DFT results

Compound, Symmetry, Case, Theory, Remark, Result, measured
"lithium-doped CuInS2 with a dopant concentration of 10^16 cm⁻³, annealed at 400 °C after growth at 950 °C, an anion share of 1, a copper share of 1 and a hydrogen partial pressure of 10^−2 bar", -, -, r2SCAN, "hydrogen from H2 or its compound with the anion, whichever gives it the lower chemical potential", log₁₀ of the hole density in cm⁻³ 21.02; compensating charge density (log10 of the value in cm⁻³) 17.91; supersaturation in energy terms -1.71 eV, -
Cs2LiYF6, Fm-3m, -, DFT-r2SCAN, -, ΔE_f -3.6 eV atom⁻¹, -
AgTi2S4, P3m1, -, vdW-DF-cx, -, net spin moment 0.0 Bohr magnetons per atom, -
(001)-oriented HLaRh surface, "Cmcm, orthorhombic", -, r2SCAN+rVV10, -, specific surface energy 0.5 J m⁻², -
PaTe3, "P21/m, monoclinic", -, rev-vdW-DF2, -, density 8.03 g/cm3; decomposition energy (negative if stable) -42 meV/atom; N(E_F) 0.80 per eV per atom, -
F6KP, "R-3, rhombohedral", -, DFT-r2SCAN, -, density 2.96 g/cm3; decomposition energy (negative if stable) -193 meV/atom; cohesive energy per atom 4.19 eV atom⁻¹, "F6KP (α, cubic, Pa-3): density = 2.591 g/cm³"
LiSb3O8, Cmmm, -, DFT-HSE06, -, computed band gap 2.8 eV, -
AsLiS2Tm2, "P-3m1, trigonal", -, DFT-r2SCAN, 4f moments left out, net spin moment 0.0 Bohr magnetons per atom, -
half-Heusler MnNiSb, F-43m, -, DFT-r2SCAN, -, maximum on-site magnetic moment 3.88 Bohr magnetons; J_s 0.93 T; modulus of the electron spin polarization P(E_F) 56 %; energy gain of the FM state over the most stable alternative spin configuration 162 meV per magnetic atom, "ordered moment = 3.79 μB (for Mn, 15 K, polarized neutron scattering), saturation magnetisation = 0.84 T (cubic, 298 K)"
Ba2Pd2Cd, Immm, (010) surface, DFT-r2SCAN, -, E_vac − E_F 2.7 eV, -
ε-MoO3, -, -, DFT-HSE06, -, computed smallest direct gap 4.23 eV, "MoO3 (orthorhombic alpha-MoO3, Pnma): smallest direct gap = 3.2 eV (nanostructure, diffuse reflectance spectroscopy)"
(001)-oriented Ba3NP surface, "Pnma, orthorhombic", -, r2SCAN+rVV10, -, specific surface energy 0.5 J m⁻², -
(0001)-oriented P9Sr2W6 surface, "P-62m, hexagonal", -, DFT-PBE, -, E_vac − E_F 1.8 eV, -
(20-21)-oriented GaPt surface, "P63/mmc, hexagonal", -, DFT-r2SCAN, -, specific surface energy 1.3 J m⁻², -
BiNbTa2, "P4/mmm, tetragonal", -, r2SCAN+rVV10, -, ΔE_f 0.0 eV atom⁻¹, -
CsO3Pa, "R-3, rhombohedral", -, DFT-HSE06, -, computed smallest direct gap 5.50 eV, -